| Formula | Symmetry | System | Theory | Volume [Å3/atom] | measured |
|---|---|---|---|---|---|
| Al3AsSb2 | I-4m2, no. 119 | - | GGA-PBEsol | 26.9 | - |
| L12 Ni3Ge | - | - | rVV10 | 11.7 | - |
| BiLaNa2Se2S2 | P2/m, no. 10 | - | r²SCAN | 26.3 | - |
| orthorhombic osmium diboride | Pmmn, no. 59 | +2% biaxial strain parallel to (001) | HSE | 9.3 | unstrained OsB2 (Pmmn): volume = 9.14 Å³/atom (diffraction) |
| Cu4PdLa | Cmmm, no. 65 | - | MACE-MPA-0 (machine-learned potential) | 16.5 | - |
| vanadium diantimonide | I4/mcm, no. 140 | -3% biaxial strain parallel to (110) | DFT-LDA | 18.4 | unstrained VSb2 (I4/mcm): volume = 20.18 Å³/atom (293 K, diffraction) |
| zirconium germanate | Cmmm, no. 65 | - | GGA-PBEsol | 11.1 | ZrGeO4 (I41/a): volume = 10.41 Å³/atom (diffraction) |
| Al2Sc6O | Fm-3m, no. 225 | - | r²SCAN+rVV10 | 19.0 | - |
| AuVHf2 | P4/mmm, no. 123 | - | HSE | 18.6 | - |
| LaCaBa10 | I4/mmm, no. 139 | -2% biaxial strain parallel to (100) | GGA-PBEsol | 51.9 | - |
| NiRh2YB | P4/mmm, no. 123 | - | GAM | 14.0 | - |
| SnInHf4N2 | P-6m2, no. 187 | - | HSE | 16.7 | - |
| Ba4Si3GeO12 | P1 | - | HSE | 16.4 | - |
| TaSiP | P4/nmm, no. 129 | - | GGA-PBEsol | 14.8 | - |
| Hf4SnC2As | P-6m2 | - | r²SCAN-L | 16.6 | - |
| Zr2Sn | Cmmm | - | HSE | 22.1 | - |